First-principles data

monoclinic Ge4Ni3Pd in Pm by DFT (PBEsol) => lattice parameter along the a axis 5.424 Å, b 3.470 Å, c lattice constant 5.875 Å, calculated density 8.604 g/cm^3, average nearest-neighbor distance ⟨dNN⟩ 2.363 Å, interaxial angle β in the conventional cell 90.22 °
GaAlBP3 in C2221, +3% shear strain between [010] and [001] by DFT (PBE) => mh* (harmonic average over directions) 0.341 m_e, ΔE vs. the undeformed cell 3.993 meV per atom, σ_shear 2.464 GPa
tetragonal Al2NiRu in P4/mmm by LAK => DOS near EF (about ±0.2 eV) 0.327 states/eV per atom, average Fermi velocity 5.570 10⁵ m/s
rhombohedral ordered SnSe0.5S1.5 in R-3m by r2SCAN meta-GGA => cell volume per atom 25 Å³ per atom
MgO2Sn, 2D sheet, -1% biaxial strain in its plane by DFT (PBE) => electron band mass 0.81 m_e
tetragonal Ca2NbO6Ru in P4/mmm by PW91 => magnetic moment 0.1 Bohr magnetons per atom
Ge2SiN4 in I-42d, +1% biaxial strain in the (001) plane by DFT-LDA => computed direct band gap 2.567 eV
monoclinic ordered TiSi0.875Ge0.125 in P2/m, -1.2% uniaxial strain along [100] by PET-OMAD-S (machine-learned potential) (remark: doubtful) => ΔE vs. the undeformed cell 0.281 meV per atom, axial stress under uniaxial loading (tensile positive) -0.463 GPa
trigonal O6SeTbV in P-31c by PBE+U => ΔEf -2.4 eV atom⁻¹
hexagonal hafnium mononitride in P6_3/mmc by DFT (PBEsol) (remark: doubtful) => average Fermi velocity 6.589 10⁵ m/s
tetragonal yttrium palladium borocarbide in I4/mmm by LAK (remark: doubtful: it includes the strain energy of another functional's geometry) => ΔEf -0.4 eV atom⁻¹
AgIn in P-6m2 by DFT (PBEsol) => lowest optical-branch frequency at the BZ center (negative for an imaginary mode) 74.28 cm⁻¹
rhombohedral HfSe4Sn in R-3m by DFT (PBEsol) => cell volume per atom 24 Å³ per atom
hexagonal As2Se3V3 in P-62m by PET-OMat-S (machine-learned potential) (remark: not the ground state) => lowest optical-branch frequency at the BZ center (negative for an imaginary mode) 49.53 cm⁻¹
GeSb2SeTe3, 2D sheet by HSE06 hybrid DFT (remark: doubtful: the k-points may have missed a band edge, or a crossing of bands) => computed band gap Eg 0.5 eV
monoclinic HfO6Si2 in C2, +1.6% biaxial strain in the (001) plane by SCAN => electron band mass 0.54 m_e
orthorhombic Ba4Co2O7 in Cmce by r2SCAN meta-GGA => maximum spin magnetic moment on a single atom 2.810 μ_B
MnZn3 in P63/mmc by PET-OMat-S (machine-learned potential) => cell volume per atom 14 Å³ per atom [experiment: MnZn3 (Pm-3m): volume 14.38 Å³/atom (diffraction)]
trigonal Cl3CuNa2 in P-3m1 by HSE06+D3(BJ) => computed direct band gap 3.658 eV
SnSiWO6 in R3 by PET-OMat-S (machine-learned potential) => cell volume per atom 13 Å³ per atom
monoclinic Al3Ga2InP6 in Cm, +0.8% uniaxial strain along [001] by DFT (PBEsol) => d_max from P to its first coordination shell 2.532 Å, mean lateral strain ε_lat -0.264 %
ferroelectric LN in R3c by RPBE (remark: doubtful: it includes the strain energy of another functional's geometry) => energy per atom referenced to the R-3c structure -27.12 meV per atom
alpha-germanium(IV) nitride by r2SCAN meta-GGA => lowest optical-branch frequency at the BZ center (negative for an imaginary mode) 117.8 cm⁻¹, average high-frequency dielectric constant 4.784, polarization-averaged long-wavelength refractive index 2.187, ne − no -0.011 [experiment: Ge3N4 (Fd-3m): refractive index 2.4 (Brillouin scattering combined with laser ultrasonics)]
TaWMo2C4 in P-6m2, +1.5% uniaxial strain along [1-100] by PET-OMat-S (machine-learned potential) => ΔE vs. the undeformed cell 1.146 meV per atom, axial stress under uniaxial loading (tensile positive) 1.957 GPa
monoclinic ordered Cd0.5Zn0.5S0.75Se0.25 in Pm by Stillinger-Weber (force field) => lowest optical-branch frequency at the BZ center (negative for an imaginary mode) 89.23 cm⁻¹
monoclinic Al2Cd2InO8Sc in Pm, at 3 GPa by r2SCAN meta-GGA => cell volume per atom 12 Å³ per atom
Al3B3N4P2 in P3m1 by optB88-vdW => DOS near EF (about ±0.4 eV) 0.144 states/eV per atom
monoclinic ordered Ga0.8Al0.2As in Cm, +1% uniaxial strain along [010] by GFN1-xTB (tight binding) => cell volume per atom 24 Å³ per atom
rhombohedral ordered PbS0.5Se0.5 in R-3m by PET-MAD-S 1.6 (machine-learned potential) (remark: without LO-TO splitting) => highest optical phonon frequency at Γ 188 cm⁻¹
Cd2SSe in P-4m2 by HSE06 hybrid DFT => computed band gap Eg 1.7 eV
Nb3Si3C4Ge2 in P3m1, at 20 GPa by DFT (PBE) => lattice parameter along the a axis 3.048 Å, c lattice constant 19.40 Å, calculated density 5.917 g/cm^3, average nearest-neighbor distance ⟨dNN⟩ 2.015 Å, mean bond length between the Nb site and its 4 nearest neighbours 2.231 Å
BiLiOS in P4/nmm by DFT-LDA (remark: without LO-TO splitting) => highest optical phonon frequency at Γ 504 cm⁻¹